DFT results

Task: estimate the r2SCAN+rVV10 result for In₃NbS₆ (C2/m, no. 12).
Answer: E_f -0.79 eV/atom

Task: estimate the r2SCAN+U result for BaCuFeF₆ (R3̄m, no. 166).
Answer: ρ 4.21 g/cm^3 and decomposition energy ΔE_d (compound minus competing phases) 135 meV/atom

Task: estimate the r²SCAN result for TiMo4Re2Se8 (P-1).
Answer: net magnetic moment μ 0.00 μB/atom

Q: What does r²SCAN give for InAlN2 (Pmc21)?
A: The E_f is -0.83 eV/atom.

Q: What does PBEsol give for FeB-type TiSi (Pnma, no. 62)?
A: The shear modulus μ is 105 GPa and the E-modulus is 258 GPa.
Experimentally, it has a Young's modulus of 214.84 GPa.

Task: estimate the r²SCAN result for BaBiCuF₇ (Pna2₁, no. 33).
Answer: volume 14.5 Å³ per atom

Task: estimate the derived from the RPA on formation and cohesion (on r2SCAN's orbitals) result for InSb.
Answer: compound formation energy per indium atom in the random phase approximation -0.33 eV

Q: What does r2SCAN+rVV10 give for Mg3O2Se (Cmcm)?
A: The ρ is 3.45 g/cm^3, the decomposition energy ΔE_d (compound minus competing phases) is 115 meV/atom and the cohesive energy is 4.70 eV/atom.

Q: What does r²SCAN give for Ba2Fe2O5 (Cmcm)?
A: The computed E_g is 2.54 eV.

Task: estimate the r²SCAN result for CaNdCo₃ (Cmc2₁, no. 36) (remark: 4f moments left out).
Answer: maximum on-site magnetic moment 1.69 Bohr magnetons, μ_0M_s 0.00 T, magnitude of the spin polarization at the Fermi level 0.00 % and energy of the lowest non-ferromagnetic order relative to the ferromagnetic state -41.1 meV per magnetic atom

Q: What does r²SCAN give for Bi₂O₃ (P4₂/m, no. 84)?
A: The net magnetic moment μ is 0.00 μB/atom.

Task: estimate the r²SCAN result for FePO₄ (C222₁, no. 20).
Answer: maximum on-site magnetic moment 3.76 Bohr magnetons, μ_0M_s 0.00 T and energy of the lowest non-ferromagnetic order relative to the ferromagnetic state -25 meV per magnetic atom
In the lab, FePO4 (Pnma) shows an ordered moment of 4.15 μB (for Fe, at 2 K, by neutron diffraction, on a powder).

Q: What does G0W0 with spin-orbit coupling give for ordered TlSbTe₀.₂₅S₁.₇₅ (P1, no. 1)?
A: The computed E_g is 0.72 eV.

Q: What does r2SCAN+rVV10 give for Nb₂VTe₄ (P2₁/m, no. 11)?
A: The shear modulus μ is 34 GPa and the E-modulus is 85 GPa.

Task: estimate the PBEsol-1/2 result for InAl₂As₃ (Imm2, no. 44).
Answer: PBEsol-1/2 band gap indirectness (E_dir − E_g) 0.00 eV

Task: estimate the r²SCAN result for Zn₄HfN₄ (P2/c, no. 13).
Answer: ρ 7.61 g/cm^3, decomposition energy ΔE_d (compound minus competing phases) 142 meV/atom and cohesive energy 3.89 eV/atom